Relaxed structures from a DFT study of W on Si's site in ZrSiO4 (I41/amd)

They can include metastable forms and reference structures, such as a clean host or a free molecule. Learned potentials proposed many of the starting structures, and made any amorphous part.

A periodic cell (O64Si15WZr16, charge -4), relaxed in r2SCAN with forces of up to 0.15 eV/Å left:
96
Lattice="6.6226 -6.6226 5.988 6.6226 6.6226 5.988 -6.6226 -6.6226 5.988" pbc="T T T"
O 1.243 -1.658 2.629
O -1.161 -1.384 2.61
Si 0.176 -0.613 3.368
Zr 3.09 1.617 3.696
O 3.256 -0.516 4.121
O 3.322 -2.942 4.177
O -0.103 -2.991 4.979
O -0.069 -0.521 4.974
Si 3.265 -1.701 5.215
Zr -0.009 -4.886 5.252
O -2.086 -5.178 5.548
O 4.502 -5.052 5.648
O 2.087 -5.027 5.665
O -4.482 -4.857 5.667
O 4.493 1.62 5.707
O 2.032 1.66 5.651
O 2.066 -1.693 6.3
O 4.483 -1.627 6.285
Si -3.213 -4.978 6.692
Si 3.304 -4.989 6.735
Zr -0.07 -1.79 6.658
Zr 6.574 -1.718 6.692
Si 3.249 1.65 6.721
Zr 6.625 4.943 6.681
O 6.766 -6.215 6.976
O 6.416 -3.688 6.965
O 6.565 0.448 7.136
O -0.023 -6.254 7.18
O 6.582 2.886 7.162
O 0.024 -3.828 7.266
O -2.737 -3.744 7.597
O -3.327 -6.217 7.733
O 3.305 -6.187 7.825
O 3.26 -3.747 7.768
O 3.225 0.43 7.8
O 3.285 2.878 7.793
Zr -3.34 -8.309 8.212
Zr 3.398 -8.269 8.241
Zr 3.253 -1.677 8.2
Si 6.59 1.657 8.219
Si -0.05 -5.067 8.285
W 6.942 -5.014 8.512
O -1.224 -8.267 8.618
O 1.247 -8.26 8.633
O 8.436 -3.881 8.605
O -1.277 -1.682 8.64
O 1.194 -1.723 8.643
O 7.766 -1.462 8.615
O 5.335 -1.682 8.67
O 5.35 1.632 9.244
O 1.186 -5.046 9.335
O 7.808 1.645 9.294
O -1.257 -5.125 9.359
O 5.254 -4.764 9.449
Si 0.007 -8.274 9.674
Si -0.049 -1.693 9.68
Si 6.588 -1.646 9.71
Zr 3.305 1.638 9.716
Zr 9.897 1.585 9.731
Zr 3.279 -4.973 9.77
O 3.394 -9.503 10.13
O 3.243 -2.89 10.136
O 3.247 -0.462 10.131
O 3.256 -7.076 10.163
O 10.018 -2.901 10.181
O 9.905 -0.473 10.159
O -0.021 -9.518 10.684
O -0.016 -0.467 10.735
O 0.003 -7.099 10.796
O -0.045 -2.911 10.765
O 6.681 -2.9 10.751
O 6.577 -0.47 10.814
Zr -0.011 -11.57 11.246
Si 3.304 -8.301 11.221
Zr -0.095 -5.007 11.22
Si 3.296 -1.68 11.199
Si 9.942 -1.682 11.221
Zr 6.481 -5.037 11.293
O 1.991 -4.983 11.692
O 4.407 -5.005 11.733
O 2.06 -8.415 12.263
O 4.468 -8.174 12.315
O 2.087 -1.71 12.267
O 4.522 -1.72 12.257
O 8.732 -1.678 12.298
O 11.156 -1.659 12.295
Zr 6.636 -1.672 12.681
Si 3.189 -5.033 12.777
O 6.619 -6.234 13.214
O 6.601 -3.744 13.194
O 3.204 -6.257 13.829
O 3.24 -3.792 13.822
Zr 3.226 -8.475 14.205
Si 6.6 -4.996 14.238
O 5.363 -4.992 15.288
O 7.829 -4.964 15.305

A periodic cell (O64Si15WZr16, charge -4, atomic moments summing to 1.7 μB), relaxed in r2SCAN with forces of up to 0.33 eV/Å left:
96
Lattice="6.6226 -6.6226 5.988 6.6226 6.6226 5.988 -6.6226 -6.6226 5.988" pbc="T T T"
O 1.24 -1.653 2.63
O -1.18 -1.403 2.63
Si 0.144 -0.64 3.355
Zr 3.203 1.637 3.74
O 3.255 -0.488 4.138
O 3.309 -2.921 4.158
O -0.126 -2.973 4.969
O -0.071 -0.506 4.961
Si 3.265 -1.694 5.213
Zr -0.021 -4.883 5.251
O -2.104 -5.203 5.554
O 4.475 -5.01 5.624
O 2.056 1.676 5.64
O 2.073 -5.009 5.662
O -4.5 -4.879 5.696
O 4.503 1.628 5.707
O 2.065 -1.698 6.296
O 4.482 -1.635 6.283
Si -3.22 -4.973 6.711
Si 3.292 -4.991 6.73
Zr -0.076 -1.783 6.654
Zr 6.573 -1.714 6.701
Si 3.259 1.653 6.729
Zr 6.606 4.986 6.658
O 6.54 -6.218 6.95
O 6.435 -3.692 7
O 6.574 0.45 7.146
O -0.031 -6.246 7.185
O 6.577 2.895 7.155
O 0.05 -3.822 7.264
O -2.664 -3.731 7.562
O -3.342 -6.199 7.777
O 3.265 -6.208 7.795
O 3.284 -3.762 7.782
O 3.231 0.426 7.794
O 3.284 2.876 7.8
Zr -3.342 -8.305 8.213
Zr 3.377 -8.272 8.241
Zr 3.256 -1.682 8.2
Si 6.586 1.672 8.217
Si -0.033 -5.056 8.284
W 7.026 -4.998 8.508
O -1.234 -8.261 8.63
O 1.233 -8.272 8.635
O 8.538 -3.891 8.585
O -1.27 -1.679 8.625
O 1.206 -1.737 8.636
O 7.768 -1.502 8.63
O 5.331 -1.67 8.665
O 5.345 1.641 9.244
O 1.194 -5.045 9.341
O 7.802 1.664 9.293
O -1.238 -5.11 9.368
O 5.268 -5.002 9.406
Si -0.001 -8.278 9.684
Si -0.042 -1.7 9.664
Si 6.575 -1.648 9.714
Zr 3.297 1.63 9.726
Zr 9.889 1.593 9.726
Zr 3.302 -4.986 9.759
O 3.382 -9.514 10.143
O 3.276 -2.897 10.144
O 3.24 -0.468 10.122
O 3.225 -7.088 10.157
O 10.062 -2.899 10.193
O 9.897 -0.469 10.162
O -0.033 -9.516 10.702
O -0.003 -0.467 10.704
O 0.003 -7.096 10.8
O -0.046 -2.91 10.757
O 6.611 -2.878 10.786
O 6.58 -0.46 10.807
Si 3.292 -8.302 11.222
Zr -0.057 -5.001 11.237
Si 3.293 -1.677 11.199
Si 9.936 -1.675 11.225
Zr -0.038 -11.587 11.252
Zr 6.511 -5.003 11.274
O 2.013 -4.989 11.694
O 4.432 -5.004 11.726
O 2.057 -8.426 12.275
O 4.463 -8.148 12.306
O 2.082 -1.69 12.264
O 4.508 -1.695 12.273
O 8.711 -1.697 12.284
O 11.137 -1.666 12.305
Zr 6.622 -1.663 12.69
Si 3.215 -5.035 12.774
O 6.642 -6.225 13.201
O 6.603 -3.745 13.192
O 3.209 -6.255 13.832
O 3.253 -3.787 13.813
Zr 3.231 -8.492 14.201
Si 6.606 -4.996 14.238
O 5.362 -4.993 15.281
O 7.831 -4.962 15.309

A periodic cell (O64Si15WZr16, charge -3, atomic moments summing to 0.8 μB), relaxed in r2SCAN:
96
Lattice="6.6226 -6.6226 5.988 6.6226 6.6226 5.988 -6.6226 -6.6226 5.988" pbc="T T T"
O 1.241 -1.643 2.634
O -1.182 -1.429 2.604
Si 0.118 -0.677 3.373
Zr 3.218 1.621 3.713
O 3.264 -0.487 4.132
O 3.32 -2.92 4.167
O -0.084 -2.981 4.97
O -0.096 -0.51 4.973
Zr -0.017 -4.883 5.247
Si 3.273 -1.688 5.217
O -2.097 -5.156 5.572
O 4.493 -5.046 5.641
O 2.051 1.659 5.62
O 2.08 -5.015 5.668
O -4.497 -4.852 5.674
O 4.496 1.638 5.697
O 2.072 -1.684 6.298
O 4.492 -1.625 6.284
Si -3.237 -4.962 6.706
Si 3.299 -4.987 6.735
Zr -0.057 -1.789 6.654
Zr 6.582 -1.718 6.696
Si 3.248 1.651 6.719
Zr 6.622 4.933 6.661
O 6.746 -6.226 6.947
O 6.392 -3.702 6.97
O 6.572 0.441 7.144
O -0.028 -6.25 7.18
O 6.59 2.877 7.157
O 0.004 -3.821 7.263
O -2.789 -3.736 7.643
O -3.353 -6.198 7.763
O 3.304 -6.188 7.824
O 3.268 -3.754 7.782
O 3.233 0.432 7.793
O 3.275 2.876 7.788
Zr -3.338 -8.306 8.21
Zr 3.371 -8.277 8.23
Zr 3.266 -1.673 8.201
Si 6.591 1.655 8.225
Si -0.049 -5.06 8.275
W 6.861 -5.045 8.488
O -1.23 -8.26 8.625
O 1.239 -8.256 8.629
O -1.259 -1.673 8.631
O 1.209 -1.732 8.637
O 7.787 -1.534 8.616
O 8.391 -4.034 8.668
O 5.349 -1.685 8.665
O 1.179 -5.043 9.334
O 5.351 1.638 9.252
O 7.811 1.644 9.294
O -1.253 -5.109 9.36
O 5.257 -4.794 9.459
Si 0.004 -8.271 9.678
Si -0.031 -1.696 9.673
Si 6.597 -1.66 9.711
Zr 3.304 1.64 9.722
Zr 9.893 1.602 9.737
Zr 3.244 -4.974 9.772
O 3.383 -9.5 10.126
O 3.257 -2.895 10.142
O 3.255 -0.461 10.129
O 9.906 -0.469 10.148
O 3.255 -7.07 10.162
O 10.02 -2.894 10.157
O -0.014 -9.511 10.695
O -0.01 -0.472 10.725
O 0.002 -7.09 10.796
O -0.039 -2.917 10.758
O 6.667 -2.909 10.761
O 6.591 -0.473 10.805
Zr -0.019 -11.574 11.227
Si 3.303 -8.298 11.217
Zr -0.075 -5.008 11.238
Si 3.299 -1.676 11.199
Si 9.94 -1.68 11.211
Zr 6.499 -5.027 11.322
O 2.006 -4.982 11.685
O 4.421 -4.999 11.725
O 2.066 -8.403 12.27
O 4.474 -8.183 12.31
O 2.088 -1.705 12.267
O 4.52 -1.704 12.265
O 8.728 -1.68 12.287
O 11.153 -1.665 12.284
Zr 6.632 -1.666 12.68
Si 3.206 -5.018 12.772
O 6.631 -6.225 13.209
O 6.61 -3.743 13.195
O 3.216 -6.241 13.824
O 3.244 -3.781 13.819
Zr 3.268 -8.408 14.198
Si 6.605 -4.993 14.242
O 5.363 -4.988 15.286
O 7.831 -4.964 15.308

A periodic cell (O168Si41WZr42, charge +2), relaxed in r2SCAN:
252
Lattice="-13.2452 0 5.988 -6.6226 -13.2452 0 3.3113 3.3113 14.9701" pbc="T T T"
O -4.542 -8.266 0.316
Si -3.309 -4.966 0.745
O -6.633 -12.928 1.107
O -6.629 -10.249 1.103
O -9.927 -12.802 1.832
O -3.317 -6.186 1.819
O -3.302 -3.747 1.821
W -6.626 -11.588 2.245
Zr -3.315 -1.663 2.249
Si -6.62 -4.914 2.256
O -7.839 -8.286 2.658
O -5.41 -8.285 2.658
O -5.399 -1.637 2.677
O -1.212 -1.647 2.662
O -12.086 -11.589 3.323
O -7.839 -4.953 3.322
O -5.401 -4.95 3.32
O -7.964 -11.589 3.386
Si -6.624 -8.283 3.74
Zr -9.933 -4.968 3.743
Zr -3.31 -4.965 3.744
Si -6.621 -1.649 3.747
Zr -10.092 -11.588 3.782
O -9.945 -9.508 4.174
O -9.929 -7.068 4.163
O -3.322 -7.065 4.16
O -9.928 -2.874 4.166
O -3.302 -2.866 4.164
O -3.318 -0.425 4.175
O -6.623 -9.553 4.771
O -13.256 -9.521 4.814
O -13.248 -7.088 4.813
O -6.624 -7.078 4.822
O -6.619 -2.871 4.817
O -6.629 -0.43 4.821
O 0.002 -0.382 4.774
Si -9.935 -8.282 5.242
Zr -13.244 -5.024 5.222
Zr -6.623 -4.961 5.238
Si -9.933 -1.655 5.238
Si -3.307 -1.652 5.244
Zr -13.295 -11.6 5.261
Zr -6.621 -11.591 5.403
O -17.849 -11.591 5.708
O -15.38 -11.592 5.662
O -11.183 -11.589 5.684
O -8.73 -11.586 5.688
O -11.157 -4.976 5.662
O -8.715 -4.971 5.662
O -4.532 -4.963 5.657
O -2.091 -4.96 5.656
O -15.347 -8.295 6.313
O -11.154 -8.284 6.314
O -8.707 -8.293 6.306
O -4.542 -8.294 6.302
O -11.159 -1.668 6.307
O -4.527 -1.654 6.314
O -8.719 -1.647 6.316
O -2.08 -1.639 6.308
Si -16.585 -11.591 6.744
Zr -13.247 -8.3 6.737
Zr -6.628 -8.254 6.749
Si -9.935 -4.972 6.734
Si -3.311 -4.961 6.729
Zr -13.239 -1.817 6.702
Zr -6.62 -1.664 6.739
Si -9.95 -11.587 6.755
O -13.248 -10.383 7.164
O -6.617 -10.374 7.194
O -13.248 -6.226 7.161
O -6.624 -6.185 7.158
O -13.243 -3.808 7.161
O -6.626 -3.75 7.155
O -6.625 0.43 7.165
O 0.007 0.442 7.194
O -16.581 -10.376 7.821
O -9.938 -10.366 7.82
O -9.933 -6.19 7.807
O -3.315 -6.183 7.795
O -9.941 -3.75 7.806
O -3.308 -3.741 7.802
O -9.955 0.439 7.822
O -3.315 0.437 7.818
Si -13.201 -11.6 8.233
Zr -16.551 -8.269 8.231
Zr -9.94 -8.275 8.237
Zr -3.31 -8.274 8.212
Si -13.245 -5.023 8.245
Si -6.625 -4.964 8.233
Zr -9.923 -1.668 8.235
Zr -3.311 -1.651 8.236
Si 0.013 1.656 8.282
O -12.029 -1.648 8.648
O -14.468 -8.297 8.661
O -12.03 -8.293 8.659
O -7.843 -8.276 8.654
O -5.406 -8.275 8.653
O -7.841 -1.653 8.66
O -5.403 -1.654 8.656
O -1.213 -1.655 8.656
O -14.414 -11.594 9.313
O -11.996 -11.593 9.31
O -14.465 -4.986 9.307
O -12.026 -4.986 9.309
O -7.844 -4.965 9.303
O -5.405 -4.964 9.3
O -1.212 1.656 9.327
O 1.241 1.656 9.325
O -18.534 -11.592 9.376
Zr -9.918 -11.584 9.741
Si -13.247 -8.289 9.733
Si -6.625 -8.277 9.729
Zr -9.931 -4.967 9.731
Zr -3.312 -4.95 9.714
Si -13.242 -1.651 9.732
Si -6.619 -1.652 9.733
Si 0.004 -1.656 9.733
Zr -16.403 -11.592 9.773
O -3.318 -7.048 10.128
O -16.55 -9.509 10.159
O -9.929 -9.493 10.159
O -9.938 -7.055 10.153
O -9.94 -2.869 10.152
O -3.31 -2.863 10.151
O -9.921 -0.429 10.162
O -3.302 -0.426 10.154
O -13.242 -9.507 10.808
O -6.623 -9.496 10.804
O -13.248 -7.066 10.802
O -6.628 -7.058 10.803
O -13.242 -2.857 10.811
O -6.621 -2.87 10.805
O -6.617 -0.43 10.804
O 0.009 -0.435 10.805
Si -16.561 -8.28 11.224
Si -9.94 -8.272 11.226
Si -3.323 -8.275 11.171
Zr -13.243 -4.975 11.227
Zr -6.624 -4.96 11.222
Si -9.932 -1.655 11.231
Si -3.307 -1.645 11.224
Zr 0.015 1.652 11.245
Zr -6.57 1.653 11.251
O -11.153 -4.962 11.65
O -8.712 -4.966 11.649
O -4.534 -4.948 11.636
O -2.091 -4.949 11.636
O 2.103 1.639 11.65
O -17.755 -11.595 11.678
O -15.304 -11.594 11.668
O -4.505 1.669 11.659
O -2.071 1.674 11.662
O -15.342 -8.277 12.296
O -11.154 -8.273 12.303
O -8.717 -8.27 12.299
O -4.536 -8.276 12.263
O -8.714 -1.657 12.303
O -11.159 -1.641 12.296
O -4.526 -1.635 12.299
O -2.088 -1.638 12.299
Zr -13.246 -8.278 12.723
Zr -6.653 -8.274 12.709
Si -9.932 -4.963 12.72
Si -3.313 -4.942 12.701
Zr -13.242 -1.682 12.74
Zr -6.62 -1.657 12.725
Zr 0.003 -1.659 12.724
Si -9.908 1.651 12.742
Si -3.286 1.681 12.731
O -13.245 -6.186 13.141
O -13.244 -3.749 13.146
O -6.621 -3.749 13.144
O -13.225 -10.37 13.153
O -6.597 -10.359 13.159
O -6.607 -6.194 13.151
O -6.598 0.436 13.152
O 0.008 0.44 13.152
O -16.536 -10.372 13.801
O -9.916 -10.348 13.802
O -9.928 -6.182 13.794
O -3.315 -6.167 13.765
O -9.933 -3.745 13.793
O -3.31 -3.715 13.778
O -9.911 0.43 13.808
O -3.295 0.462 13.8
Zr -3.326 -8.276 14.055
Zr -9.943 -8.264 14.22
Si -13.244 -4.971 14.219
Si -6.62 -4.967 14.217
Zr -9.925 -1.663 14.224
Zr -3.308 -1.601 14.203
Si -6.604 1.655 14.226
Si 0.011 1.659 14.225
O -14.469 -8.278 14.638
O -12.028 -8.273 14.646
O -7.826 -8.274 14.638
O -12.023 -1.659 14.645
O -7.833 -1.659 14.645
O -5.391 -1.652 14.646
O -1.219 -1.648 14.644
O -5.354 -8.276 14.689
O -14.465 -4.967 15.287
O -12.025 -4.968 15.291
O -7.835 -4.973 15.295
O -5.394 -4.956 15.286
O 1.237 1.643 15.293
O -7.825 1.651 15.295
O -5.388 1.661 15.3
O -1.205 1.67 15.301
Si -13.252 -8.278 15.713
Si -6.622 -8.277 15.72
Zr -9.935 -4.963 15.711
Zr -3.313 -4.806 15.677
Si -6.613 -1.655 15.717
Zr -9.909 1.64 15.719
Zr -3.303 1.679 15.723
O -16.56 -9.506 16.121
O -9.948 -9.487 16.143
O -9.949 -7.052 16.141
O -9.93 -2.884 16.139
O -3.309 -2.816 16.142
O -9.928 -0.448 16.145
O -3.306 -0.398 16.146
O -13.255 -9.496 16.79
O -13.258 -7.061 16.79
O -6.618 -7.063 16.803
O -13.245 -2.875 16.793
O -6.609 -2.876 16.79
O -6.617 -0.439 16.794
Si -9.985 -8.269 17.206
Zr -13.247 -4.964 17.208
Zr -6.633 -4.957 17.214
Si -9.93 -1.669 17.214
Zr -6.609 1.651 17.214
O -11.159 -4.983 17.637
O -8.716 -4.986 17.64
O -8.702 1.638 17.633
O -4.527 1.67 17.646
O -15.356 -8.276 18.251
O -11.19 -8.277 18.288
O -11.149 -1.675 18.288
O -8.711 -1.679 18.287
Zr -13.252 -8.279 18.695
Si -9.94 -4.993 18.707
Si -9.921 1.631 18.701
O -13.27 -6.198 19.14
O -13.243 -3.752 19.133
O -6.641 2.884 19.143
O -9.923 0.402 19.772
O -9.927 2.858 19.761
Si -13.251 -4.97 20.204
O -12.02 -1.662 20.633

A periodic cell (O168Si41WZr42, atomic moments summing to 1.8 μB), relaxed in r2SCAN:
252
Lattice="-13.2452 0 5.988 -6.6226 -13.2452 0 3.3113 3.3113 14.9701" pbc="T T T"
O -4.528 -8.259 0.309
Si -3.308 -4.967 0.747
O -6.628 -12.87 0.908
O -6.628 -10.307 0.903
O -9.903 -12.804 1.832
O -3.313 -6.188 1.819
O -3.305 -3.746 1.82
Si -6.62 -4.957 2.243
Zr -3.3 -1.649 2.247
W -6.628 -11.586 2.274
O -7.838 -8.321 2.658
O -5.409 -8.32 2.658
O -5.393 -1.648 2.674
O -1.212 -1.614 2.66
O -12.053 -11.59 3.324
O -7.838 -4.965 3.316
O -5.4 -4.961 3.314
O -7.942 -11.59 3.573
Si -6.624 -8.295 3.738
Zr -9.929 -4.971 3.741
Zr -3.31 -4.965 3.738
Si -6.613 -1.654 3.745
Zr -9.998 -11.589 3.812
O -9.959 -9.496 4.184
O -9.923 -7.06 4.169
O -3.324 -7.057 4.165
O -9.918 -2.88 4.162
O -3.298 -2.874 4.167
O -3.333 -0.437 4.183
O -13.25 -9.508 4.818
O -6.624 -9.497 4.839
O -13.244 -7.073 4.815
O -6.623 -7.061 4.798
O -6.616 -2.875 4.814
O -6.621 -0.435 4.82
O 0.001 -0.437 4.84
Si -9.939 -8.273 5.249
Zr -13.242 -4.993 5.239
Zr -6.623 -4.967 5.231
Si -9.925 -1.658 5.232
Si -3.312 -1.66 5.247
Zr -13.273 -11.594 5.251
Zr -6.626 -11.59 5.363
O -17.772 -11.59 5.637
O -15.342 -11.591 5.683
O -11.186 -11.587 5.697
O -11.152 -4.972 5.663
O -8.713 -4.966 5.663
O -4.532 -4.962 5.658
O -2.09 -4.963 5.657
O -8.74 -11.586 5.769
O -15.338 -8.291 6.311
O -11.158 -8.268 6.321
O -8.72 -8.279 6.322
O -4.531 -8.281 6.317
O -11.146 -1.674 6.299
O -4.532 -1.664 6.318
O -2.093 -1.651 6.32
O -8.711 -1.645 6.311
Si -16.575 -11.59 6.741
Zr -13.249 -8.285 6.741
Zr -6.627 -8.269 6.736
Si -9.933 -4.963 6.735
Si -3.311 -4.963 6.727
Zr -13.24 -1.691 6.675
Zr -6.622 -1.659 6.74
Si -9.977 -11.584 6.787
O -13.247 -10.372 7.172
O -6.627 -10.363 7.203
O -13.247 -6.2 7.162
O -6.629 -6.186 7.151
O -13.243 -3.764 7.159
O -6.631 -3.747 7.154
O -6.624 0.433 7.172
O -0.003 0.431 7.203
O -16.599 -10.375 7.82
O -9.978 -10.361 7.85
O -9.935 -6.181 7.811
O -3.311 -6.183 7.796
O -9.937 -3.742 7.806
O -3.312 -3.744 7.801
O -9.974 0.442 7.821
O -3.356 0.437 7.848
Si -13.235 -11.592 8.242
Zr -16.565 -8.283 8.232
Zr -9.94 -8.27 8.245
Zr -3.311 -8.275 8.228
Si -13.246 -4.979 8.232
Si -6.629 -4.966 8.225
Zr -9.938 -1.649 8.233
Zr -3.314 -1.65 8.24
Si 0.001 1.657 8.269
O -12.029 -1.613 8.647
O -14.472 -8.285 8.661
O -12.032 -8.278 8.665
O -7.847 -8.272 8.659
O -5.406 -8.273 8.656
O -7.846 -1.653 8.659
O -5.407 -1.657 8.66
O -1.218 -1.658 8.658
O -14.45 -11.59 9.315
O -12.023 -11.588 9.321
O -14.465 -4.974 9.302
O -12.027 -4.974 9.304
O -7.847 -4.966 9.299
O -5.407 -4.968 9.289
O -1.224 1.655 9.327
O 1.231 1.657 9.316
O -18.557 -11.591 9.56
Si -13.253 -8.281 9.734
Si -6.626 -8.277 9.73
Zr -9.936 -4.962 9.728
Zr -3.311 -4.953 9.703
Si -6.627 -1.652 9.732
Si 0.003 -1.656 9.73
Si -13.243 -1.639 9.728
Zr -16.501 -11.59 9.798
Zr -9.936 -11.582 9.754
O -3.314 -7.048 10.133
O -3.311 -2.86 10.141
O -16.538 -9.495 10.169
O -9.931 -9.49 10.171
O -9.937 -7.052 10.159
O -9.945 -2.874 10.155
O -9.91 -0.439 10.17
O -3.307 -0.427 10.165
O -13.247 -9.498 10.809
O -6.628 -9.498 10.802
O -13.253 -7.059 10.802
O -6.63 -7.056 10.799
O -13.243 -2.873 10.787
O -6.63 -2.873 10.8
O -6.622 -0.434 10.806
O 0.002 -0.437 10.802
Si -16.557 -8.272 11.231
Si -9.936 -8.268 11.235
Si -3.317 -8.273 11.194
Zr -13.245 -4.966 11.22
Zr -6.626 -4.964 11.216
Si -9.93 -1.66 11.235
Si -3.308 -1.651 11.227
Zr -6.6 1.656 11.236
Zr 0.006 1.653 11.233
O -8.717 -4.965 11.647
O -4.535 -4.916 11.608
O -2.088 -4.917 11.608
O -15.305 -11.593 11.68
O -11.155 -4.966 11.651
O -4.521 1.662 11.664
O -2.084 1.663 11.664
O -17.754 -11.594 11.754
O -15.337 -8.267 12.303
O -11.156 -8.27 12.305
O -8.716 -8.268 12.307
O -4.544 -8.273 12.258
O -11.149 -1.654 12.308
O -8.71 -1.666 12.307
O -2.088 -1.652 12.297
O -4.529 -1.65 12.297
Zr -13.246 -8.276 12.726
Zr -6.633 -8.276 12.724
Si -9.935 -4.969 12.721
Si -3.311 -4.921 12.672
Zr -13.243 -1.664 12.725
Zr -6.619 -1.658 12.725
Zr 0.004 -1.659 12.722
Si -3.3 1.665 12.735
Si -9.89 1.652 12.769
O -6.616 -10.373 13.143
O -13.238 -6.185 13.141
O -6.623 -6.183 13.137
O -13.239 -3.747 13.139
O -6.629 -3.747 13.141
O -0.002 0.433 13.147
O -13.226 -10.37 13.155
O -6.603 0.434 13.153
O -3.312 -6.159 13.69
O -16.506 -10.368 13.826
O -9.927 -10.361 13.804
O -9.933 -6.188 13.795
O -9.931 -3.752 13.796
O -3.31 -3.718 13.768
O -9.883 0.427 13.831
O -3.302 0.444 13.801
Zr -3.318 -8.277 14.112
Zr -9.938 -8.274 14.227
Si -13.239 -4.967 14.213
Si -6.627 -4.967 14.213
Zr -9.927 -1.668 14.229
Zr -3.306 -1.637 14.22
Si -6.603 1.654 14.224
Si 0.002 1.654 14.217
O -14.464 -8.275 14.643
O -12.027 -8.276 14.647
O -5.42 -8.278 14.619
O -12.022 -1.661 14.646
O -7.833 -1.668 14.648
O -5.396 -1.659 14.644
O -1.216 -1.651 14.644
O -7.852 -8.277 14.662
O -14.461 -4.965 15.277
O -12.022 -4.966 15.288
O -7.842 -4.979 15.292
O -5.406 -4.951 15.279
O 1.223 1.636 15.283
O -7.819 1.652 15.296
O -5.385 1.653 15.297
O -1.213 1.667 15.295
Si -13.247 -8.279 15.717
Si -6.62 -8.279 15.721
Zr -9.931 -4.974 15.717
Zr -3.312 -4.932 15.65
Si -6.613 -1.664 15.719
Zr -9.914 1.641 15.72
Zr -3.3 1.662 15.727
O -16.559 -9.503 16.134
O -9.945 -9.497 16.15
O -9.947 -7.06 16.148
O -9.929 -2.891 16.142
O -3.309 -2.861 16.139
O -9.929 -0.458 16.143
O -3.306 -0.424 16.146
O -13.245 -9.5 16.787
O -13.247 -7.057 16.786
O -6.593 -7.065 16.803
O -13.24 -2.875 16.789
O -6.612 -2.884 16.791
O -6.612 -0.444 16.79
Si -9.956 -8.278 17.219
Zr -13.242 -4.965 17.204
Zr -6.616 -4.976 17.217
Si -9.93 -1.674 17.216
Zr -6.606 1.65 17.21
O -11.15 -4.974 17.638
O -8.71 -4.979 17.642
O -11.149 1.603 17.613
O -8.701 1.604 17.608
O -4.52 1.658 17.643
O -15.335 -8.273 18.245
O -11.173 -8.279 18.293
O -11.15 -1.673 18.287
O -8.709 -1.677 18.286
Zr -13.252 -8.279 18.711
Si -9.932 -4.98 18.711
Si -9.924 1.608 18.673
O -13.249 -6.185 19.127
O -13.235 -3.747 19.13
O -6.621 2.871 19.128
O -9.927 2.849 19.685
O -9.925 0.402 19.764
Si -13.241 -4.967 20.201
O -12.022 -1.661 20.633
